DFT results

W<sub>3</sub>MoS<sub>7</sub>Se [P3m1, No. 156], neutral vacant S site (Va<sub>S</sub>) (site 4 of 7), 48-atom supercell by PBE+D3(BJ) -> average outward relaxation of the first-neighbor shell around the defect -0.045 Å, maximum host-atom displacement Δr<sub>max</sub> 0.051 Å
Fe<sub>4</sub>CoPtNi<sub>2</sub> [P4/mmm, No. 123], Ga incorporated on the Ni sublattice (Ga<sub>Ni</sub>) (next to 8 Fe and 4 Pt), 1 out of 8 by PBEsol -> substitution energy -0.57 eV
YCl<sub>3</sub> [C2/m, No. 12], two-dimensional crystal, 2 ML by LDA (VWN) -> calculated minimum direct band gap 4.637 eV
Ta<sub>3</sub>CN<sub>2</sub> [Amm2, No. 38] by PBE -> average DOS within approximately ±0.2 eV of the Fermi level 0.217 states/eV per atom
(110) CsCl-type NiAl surface, 10.1 Å thick film by PBEsol -> vacuum work function 4.84 eV; vs lab value: work function 4.8 eV (single crystal, (110) face)
TiSiO4 [Cmmm] by HSEsol -> calculated bandgap energy 2.59 eV
GaSb, (100)-oriented slab, ~11 Å thick, outermost Sb replaced by P by rev-vdW-DF2 -> ⟨d<sub>NN</sub>⟩ 2.631 Å, vertical distance between the top and bottom atoms 7.554 Å, shortest interatomic distance between a substituted site and the remainder of the film 2.468 Å
(11-20) Ti<sub>2</sub>CN surface [R-3m, No. 166], 7.5 Å thick film by PET-OMAD-S (machine-learned potential) -> surface energy γ 3.50 J/m²